Compound & Symmetry & System & Method & Remark & Result & lab value \\
\hline
VCu & P4/mmm & - & r2SCAN meta-GGA & doubtful & average nearest-neighbor distance 2.492 Å; unit-cell parameter c 3.963 Å & - \\
K5AuAs2 & R-3m & - & B1WC & - & calculated lowest direct bandgap 1.827 eV & - \\
In6GaP7 & R3 & - & DFT (PBEsol) & - & reciprocal of the direction-averaged inverse hole effective mass 0.130 m_e & - \\
Pd2CrTe4 & C2/m & parallel magnetic moments & HSE06 hybrid DFT & - & largest local magnetic moment (spin contribution) 3.207 Bohr magnetons & - \\
C5H4N2O2 & P21/m & - & PET-OMat-S+D3(BJ) (machine-learned potential) & without LO-TO splitting & maximum zone-center phonon frequency (no LO-TO splitting) 3180 cm^-1 & - \\
In3Al4P4Sb3 & R3m & - & MACE-MPA-0 (machine-learned potential) & - & lowest zone-centre optic mode frequency (negative when imaginary) 18.14 cm^-1 & - \\
Heusler MnFe2Si & - & +3% (001) biaxial strain & DFT (PBEsol) & - & theoretical density 7.449 g/cm3; average nearest-neighbor distance 2.418 Å; shortest Mn–neighbor distance in the first coordination shell 2.418 Å; maximum distance from Mn to its first-shell neighbors 2.418 Å; lattice strain Δd/d_0 of the (001) planes -3.915 % & - \\
tetragonal TmAgTe2 & - & - & DFT (PBEsol) & - & lattice constant a 6.970 Å; unit-cell parameter c 4.621 Å; theoretical density 7.870 g/cm3; average nearest-neighbor distance 2.873 Å & a = 7.091, c = 4.526 Å (low-temperature tetragonal, powder XRD), density 7.78 g/cm³ (tetragonal, AgGdTe2 type, X-ray) \\
ZrTe5 & Cmcm & -0.75% uniaxial strain parallel to [001] & SCAN+rVV10 & - & strain energy E_s 0.415 meV per atom; stress along the uniaxial loading direction (positive for tension) -0.520 GPa & - \\
CsGaCl3 & Fm-3m & - & SevenNet-0 (machine-learned potential) & - & θ_D from the mean sound velocity 191.8 K & - \\
In4Ga3P5Bi2 & R3m & - & r2SCAN meta-GGA & - & calculated bandgap energy 0.00 eV & - \\
TaSi2 & Cmcm & on the lattice of ZrSi2 & DFT (PBEsol) & - & DOS near E_F (about ±0.2 eV) 0.463 states/eV per atom & - \\
Y2MnS4 & Fd-3m & - & mBEEF & - & net magnetization 0.71 μB/atom & - \\
Mg2RuIn & P63/mmc & - & WC & doubtful: it includes the strain energy of another functional's geometry & ΔE_f -0.04 eV/atom & - \\
Mn3Ga & Pmm2 & - & HSE12s & - & calculated bandgap energy 0.00 eV & Mn3Ga (tetragonal DO22, I4/mmm): band gap 0 eV (a metal, no gap) \\
Ag2CdSiSSe3 & Cm & - & DFT (PBEsol) & - & lattice constant a 8.062 Å; b 8.164 Å; unit-cell parameter c 7.076 Å; theoretical density 5.392 g/cm3; average nearest-neighbor distance 2.341 Å; lattice parameter β (conventional cell) 124.2 ° & - \\
AlPd3 & Pm-3m & - & HSE06 hybrid DFT & - & average volume per atom 14.5 Å^3/atom & - \\
Nb2BiS6 & C2/m & - & r2SCAN meta-GGA & - & shortest Nb–neighbor distance in the first coordination shell 2.392 Å; maximum distance from Nb to its first-shell neighbors 2.544 Å & - \\
YHBrI & P-3m1 & - & MS-B86bl & - & reciprocal of the direction-averaged inverse hole effective mass 1.056 m_e & - \\
Sn3SiC & Ima2 & - & AM05 & doubtful & DOS near E_F (about ±0.2 eV) 0.303 states/eV per atom & - \\
TiNbO4 & C2/m & - & SevenNet-0 (machine-learned potential) & - & lowest zone-centre optic mode frequency (negative when imaginary) 76.08 cm^-1 & - \\
BaCrO4 & I41/a & -0.5% uniaxial strain parallel to [100] & r2SCAN meta-GGA & doubtful & reciprocal of the direction-averaged inverse hole effective mass 2.416 m_e & - \\
WRu2Pt & Amm2 & - & DFT-LDA & - & DOS near E_F (about ±0.2 eV) 0.784 states/eV per atom & - \\
Na3Cl2Br & P-3m1 & - & PET-OMAD-S+D3(BJ) (machine-learned potential) & - & ΔE_f -1.89 eV/atom & - \\
CoNi2In & I-4m2 & - & r2SCAN meta-GGA & - & average volume per atom 12.9 Å^3/atom & - \\
MgFePd6 & I4mm & - & DFT (PBEsol) & - & DOS near E_F (about ±0.2 eV) 0.912 states/eV per atom; spin polarization near the Fermi level -27.87 %; largest local magnetic moment (spin contribution) 3.235 Bohr magnetons & - \\
MnCr3Pt12 & Im-3m & - & optB88-vdW & doubtful: it includes the strain energy of another functional's geometry & ΔE_f -0.25 eV/atom & - \\
ZnMg4S2Se3 & I-4m2 & - & DFT (PBEsol) & doubtful & reciprocal of the direction-averaged inverse hole effective mass 0.554 m_e & - \\
Ba2CoZnN2 & Pmmm & - & PBEsol+SOC & - & DOS near E_F (about ±0.4 eV) 0.361 states/eV per atom; largest local magnetic moment (spin contribution) 0.651 Bohr magnetons; max. abs. orbital moment on a single atom 0.047 Bohr magnetons & - \\
SrCd4O5 & C2/m & - & DFT (PBEsol) & doubtful: the gap is so narrow that the bands may be inverted & CBM effective mass 0.16 m_e & - \\
Rb2CuAuCl2Br4 & I4/mmm & pressure: 1 GPa & PBE0 & - & calculated lowest direct bandgap 1.627 eV & - \\
NOBr & Pnma & - & rVV10 & - & ΔE_f -0.14 eV/atom & - \\